Calculated properties

According to HSE06@PBE, a 2D form of Hf3S5Te has an E_vac − E_CBM of 4.6 eV.

According to r2SCAN meta-GGA, orthorhombic ZrTiSi2 (Pmn2_1) (uniaxially strained by -1.5% along [010]) (remark: doubtful: the average over energy may be far from the value at the Fermi level itself, and can even change the other way) has a density of states N(E) averaged over approximately EF ± 0.2 eV of 0.262 states/eV per atom.

At the PET-OMat-S (machine-learned potential) level, monoclinic Sn6C5 (C2/m) shows a lowest zone-centre optic mode frequency (negative when imaginary) of 74.32 cm^-1.

Measurements on Sb2Te3 (R-3m) find a volume of 31.24 Å³/atom (diffraction). According to r²SCAN+D3(BJ), orthorhombic antimony tritelluride (Sb2Te3) (Pnma) has a V/N of 34 Å^3/atom.

At the DFT (PBE) level, orthorhombic WVO4 (Cmmm) shows a density of states N(E) averaged over approximately EF ± 0.2 eV of 0.442 states/eV per atom, a spin polarization P close to the Fermi level of 58.78 % and a max. atomic spin moment ms of 1.673 μB.

At the SevenNet-l3i5 (machine-learned potential) level, orthorhombic CoNiSn8 (C222) shows a K0 of 59 GPa.

According to r²SCAN+rVV10, rhombohedral CrFeCl3Br3 (R3) (remark: doubtful) has an electron band mass of 4.83 m0.

When GaP (wurtzite, P63mc) is measured, the band gap is 2.13 eV (nanostructure, 4 K). At the HSE06 hybrid DFT level, wurtzite gallium(III) phosphide (P6_3mc) shows a theoretical lowest direct band-gap energy E_dir of 2.023 eV.

According to PET-OMat-S (machine-learned potential), trigonal PbSi2Ge3 (P3m1) has a lowest zone-centre optic mode frequency (negative when imaginary) of 36.73 cm^-1.

At the DFT-LDA level, rhombohedral AlIn3PSb3 (R3m) shows a V/N of 30 Å^3/atom.

According to vdW-DF-cx, monoclinic ScAlN2 (C2/m) (+1.6% (010) biaxial strain) has a theoretical band-gap energy of 0.8 eV.

In experiments on unstrained SiO2 (phase not stated), the band gap is 9.0 eV (300 K). According to HSE06@PBE, orthorhombic silicon dioxide (SiO2) (Ima2) ((001) plane strained biaxially by +1.6%, remaining dimensions unchanged) has a theoretical band-gap energy of 7.4 eV.

According to DFT-LDA, CdMnTe2 (Pmn21) (remark: not the ground state) has a max. atomic spin moment ms of 4.698 μB.

At the DFT (PBEsol) level, tetragonal PbAl2ZrO6 (P4/mmm) shows an electron band mass of 0.68 m0.

Experimentally, CoNi3 (Fm-3m) has an ordered moment of 1.9 μB (for Co, neutron diffraction). At the DFT (PBEsol) level, tetragonal CoNi3 (I4/mmm) shows a density of states N(E) averaged over approximately EF ± 0.2 eV of 1.281 states/eV per atom, an average vF of 2.585 10⁵ m/s, a spin polarization P close to the Fermi level of -74.53 % and a max. atomic spin moment ms of 1.723 μB.

At the DFT (PBEsol) level, Nb2Se5 (Pmmn) shows a density of states N(E) averaged over approximately EF ± 0.4 eV of 0.335 states/eV per atom, an arithmetic mean of the Voigt and Reuss shear moduli of 5.58 GPa, an isotropic Young's modulus in the Voigt–Reuss–Hill (VRH) scheme of 15.70 GPa, a Poisson's ratio (Voigt–Reuss–Hill average) of 0.406, a longitudinal sound speed in the polycrystalline material of 2.731 km/s and a shear sound speed (polycrystalline) of 1.087 km/s.

According to DFT (PBEsol), tetragonal Fe2CoPd (P4/mmm) has a magnetic moment per atom of 1.8 μ_B/atom.

According to DFT (PBE), trigonal Ga5AlN6 (P3m1) has a V/N of 12 Å^3/atom.

According to PBE+D3(BJ), monoclinic Ag2H2PCl (Pm) (-1% (100) biaxial strain) has an a-axis lattice constant of 3.791 Å, a lattice parameter b of 4.541 Å, a cell parameter along the c axis of 6.152 Å, a theoretical density of 4.559 g/cc, an average nearest-neighbor distance ⟨dNN⟩ of 1.679 Å and a smallest first-neighbour distance of chlorine of 1.414 Å.

In experiments on LiAg (Pm-3m), the density is 5.99 g/cm³ (CsCl type) and a = 3.17 Å (β, cP2). At the DFT (PBE) level, CsCl-type LiAg (Pm-3m) shows a theoretical density of 5.962 g/cc, an average nearest-neighbor distance ⟨dNN⟩ of 2.749 Å, an a-axis lattice constant of 3.174 Å and a ⟨dNN⟩ (Ag site, 8-fold coordination) of 2.749 Å.

As measured, AgInO2 (R-3m) has a volume of 14.63 Å³/atom (diffraction). According to DFT (PBEsol), 2H-AgInO2 (P63/mmc) has a V/N of 15 Å^3/atom.

According to r2SCAN meta-GGA, BSbO4 (P3121) has an electron band mass of 0.48 m0.

At the r2SCAN meta-GGA level, trigonal Sn3SiC2 (P3m1) (+2.4% (0001) biaxial strain) shows a density of states N(E) averaged over approximately EF ± 0.2 eV of 0.294 states/eV per atom.

At the PBE+D3(BJ) level, SbVS4 (P-6m2) shows a V/N of 19 Å^3/atom.

According to r²SCAN+rVV10, trigonal TiSnSe4 (P3m1) (uniaxially strained by +2.25% along [0001]) (remark: without LO-TO splitting) has a highest-frequency Γ mode without LO–TO splitting of 280 cm^-1.

At the DFT (PBE) level, SnSiO4 (P321) (remark: doubtful: it includes the strain energy of another functional's geometry) shows a ΔHf of -1.9 eV/atom.

According to DFT (PBEsol), NbSiC2 (P63mc) has a V/N of 12 Å^3/atom.

According to DFT (PBEsol), orthorhombic Ta3NbO10 (Amm2) (-1.6% (001) biaxial strain) has a first-shell Ta bond distance (max.) of 1.977 Å and an out-of-plane strain normal to (001) of 1.144 %.

When FePO4 (phase not stated) is measured, the formation enthalpy is -1297 kJ/mol. At the r2SCAN meta-GGA level, orthorhombic iron(III) phosphate (FePO4) (Cmcm) (remark: doubtful: it includes the strain energy of another functional's geometry) shows a ΔHf of -2.1 eV/atom.

At the SCAN level, monoclinic HfWO5 (C2) ((100) plane strained biaxially by +3.6%, remaining dimensions unchanged) shows an electron band mass of 2.23 m0.

At the DFT (PBE) level, monoclinic NiAg2Hg (C2/m) ((100) plane strained biaxially by +1.6%, remaining dimensions unchanged) shows a density of states N(E) averaged over approximately EF ± 0.2 eV of 0.485 states/eV per atom, an average vF of 6.241 10⁵ m/s, a strain energy per atom of 6.033 meV atom⁻¹ and an average in-plane stress (tensile positive) of 3.436 GPa.

According to DFT (PBEsol), monoclinic MgGa2S2Se2 (C2) has a direction-averaged hole mass mh (harmonic mean) of 0.528 m0.